Computed values

## rock-salt barium telluride
PET-MAD-S 1.6 (machine-learned potential) results
volume per atom: 43.7 Å³ per atom
measured: volume = 42.62 Å³/atom (diffraction)

## Pd2NiTe4 in C2/m
PET-OMat-S (machine-learned potential) results
volume per atom: 22.5 Å³ per atom

## In₂Mg₂SrZn₂ in R3̄m, No. 166
PET-MAD-S 1.6 (machine-learned potential) results
volume per atom: 24.0 Å³ per atom

## InLuSc₂Se₈Tl₄ in C2/m, No. 12
PET-OMat-S (machine-learned potential) results
volume per atom: 27.6 Å³ per atom